WC run on rock-salt calcium sulfide in Fm-3m, +2% [001] uniaxial strain finished: calculated band gap = 2.18 eV; vs experiment: unstrained CaS (Fm-3m): band gap 4.41 eV
PET-OMAD-S (machine-learned potential) run on β-HGaO2 finished: bulk modulus = 154 GPa
GGA-PBEsol run on monoclinic Cu3In2YO6 in C2/m finished: transverse speed of sound in a polycrystal = 2.374 km/s, elastic Debye temperature = 329.8 K
GGA-PBEsol run on merenskyite (palladium ditelluride), -2.4% (0001) biaxial strain finished: calculated band gap = 0.00 eV; vs experiment: unstrained PdTe2 (C6, P-3m1): band gap 0 eV (a metal, no gap)
PBEsol on HSE06 bands + SOC run on Ga2AlN3 in I-4m2, +0.5% biaxial strain in the (001) plane finished: electron mobility at 300 K (mean over directions) = 1246 cm²/(V s), electron mobility at 300 K (in the strained plane, on average) = 1239 cm²/(V s), electron mobility at 300 K (normal to the strained plane) = 1261 cm²/(V s), hole mobility at 300 K (mean over directions) = 57.52 cm²/(V s), hole mobility at 300 K (in the strained plane, on average) = 58.83 cm²/(V s), hole mobility at 300 K (normal to the strained plane) = 54.89 cm²/(V s)
GGA-PBE run on rhombohedral InBP2 in R-3m finished: lowest optical phonon at the zone centre (negative if imaginary) = -27.34 cm⁻¹
GGA-PBEsol run on hexagonal MoTiN2 in P-6m2 finished: density of states within about 0.2 eV of the Fermi level = 0.343 states/eV per atom, mean Fermi velocity = 2.083 10⁵ m/s, shear modulus (Hill average) = 228.6 GPa, Young's modulus (Hill average) = 557.9 GPa, elastic constant C11 = 616.8 GPa, elastic constant C12 = 204.8 GPa
GGA-PBE run on cubic Cu3Ni in Pm-3m finished: volume = 11.6 Å³/atom
GGA-PBEsol run on B2 ruthenium aluminide in Pm-3m, -0.8% [110] uniaxial strain finished: phonon-limited resistivity at 300 K = 6.7 μΩ cm; vs experiment: unstrained RuAl (Pm-3m): resistivity 14.3 μΩ cm (polycrystal, 300 K, van der Pauw)
r²SCAN run on hexagonal Al3Au in P63/mmc finished: volume = 17.6 Å³/atom
GGA-PBEsol run on tetragonal AlCuTi2 in P4/mmm (remark: without LO-TO splitting) finished: highest zone-center phonon frequency = 318 cm-1
GGA-PBE run on cubic cadmium indium sulfide in Fd-3m finished: hole mass (harmonic mean over directions) = 1.002 m_e; vs experiment: hole mass 0.3 m_e